Benchmark for ilmenite NaBiO3

Density: calculated: r2SCANh 6.57 g/cm³; DFT (PBEsol) 6.403 g/cm³; r2SCAN meta-GGA 6.49 g/cm³; DFT (PBE) 6.15 g/cm³; optB86b-vdW 6.37 g/cm³; HSE06+D3 6.8 g/cm³; HSE06 hybrid DFT 6.47 g/cm³; r2SCAN+U 6.49 g/cm³; r2SCAN+rVV10 6.61 g/cm³ | experiment: 6.5 g/cm³ (given as relative density)
Lattice constant c: calculated: HSEsol 15.89 Å; vdW-DF2 16.07 Å; PBE0 16.09 Å; HSE06 hybrid DFT 16.1 Å; DFT (PBE) 16.28 Å; r2SCAN+D4 15.76 Å; optB86b-vdW 15.92 Å; DFT-LDA 15.52 Å; LAK 15.72 Å; r2SCAN meta-GGA 15.89 Å; revPBE+D3 15.86 Å; SCAN 15.78 Å; DFT (PBEsol) 16.01 Å; PBE+D3 15.87 Å | experiment: 16.02 Å (diffraction)
Band gap: calculated: DD-r2SCANH with spin-orbit coupling, on the r2SCAN structure 3.59 eV; mBJ 2.58 eV; HSE06 hybrid DFT 2.67 eV; B3LYP, on the r2SCAN structure 2.90 eV; DFT (PBEsol) 1.23 eV; r2SCAN meta-GGA 1.72 eV; PBE0 3.51 eV; an optimally tuned hybrid with spin-orbit coupling 3.17 eV; optB88-vdW 0.79 eV; DD-RSH-CAM with spin-orbit coupling, on the r2SCAN structure 3.87 eV; rev-vdW-DF2 1.12 eV; evGW0, on the r2SCAN structure 3.26 eV; DFT-LDA 1.20 eV; DFT (PBE) 1.11 eV | experiment: 2.6 eV; 2.53 eV; 2.62 eV
Volume: calculated: vdW-DF2 15.52 Å³/atom; B3LYP 14.83 Å³/atom; MACE-MPA-0+D3(BJ) (machine-learned potential) 14.41 Å³/atom; vdW-DF-cx 14.69 Å³/atom; rVV10 14.84 Å³/atom; HSE06 hybrid DFT 14.37 Å³/atom; DFT-LDA 13.76 Å³/atom; PBE+D3 15.02 Å³/atom; PBE0 14.36 Å³/atom; LAK 14.36 Å³/atom; DFT (PBE) 15.13 Å³/atom; r2SCAN meta-GGA 14.32 Å³/atom; DFT (PBEsol) 14.52 Å³/atom; r2SCANh 14.16 Å³/atom | experiment: 14.31 Å³/atom (diffraction); 14.30 Å³/atom (diffraction)
Lattice constant a: calculated: optB86b-vdW 5.636 Å; DFT (PBEsol) 5.606 Å; revPBE+D3 5.631 Å; r2SCAN meta-GGA 5.587 Å; BEEF-vdW 5.695 Å; revPBE 5.712 Å; HSE06 hybrid DFT 5.561 Å; B3LYP 5.628 Å; vdW-DF2 5.785 Å; PBE0 5.56 Å; DFT-LDA 5.541 Å; DFT (PBE) 5.673 Å; r2SCANh 5.558 Å; r2SCAN+D4 5.575 Å | experiment: 5.567 Å (neutron powder diffraction); 5.56 Å (diffraction)